Computed values

revPBE+D3 run on CuHg(SeO3)2 (P2_1/c, no. 14) finished: V/N = 14.8 Å^3/atom [experiment: volume 14.51 Å³/atom (293 K, diffraction)]
r²SCAN+D3 run on η-TiNi3 (P63/mmc) finished: compression modulus = 223 GPa
rVV10, Reuss's bound, as under hydrostatic pressure run on brucite (Mg(OH)2) finished: compression modulus = 49 GPa [experiment: bulk modulus 36.7 GPa (brucite (CdI2-type, trigonal), single crystal, 300 K, Brillouin spectroscopy)]
revPBE+D3 run on grossular (Ca3Al2Si3O12) finished: V/N = 10.4 Å^3/atom [experiment: volume 10.40 Å³/atom (diffraction)]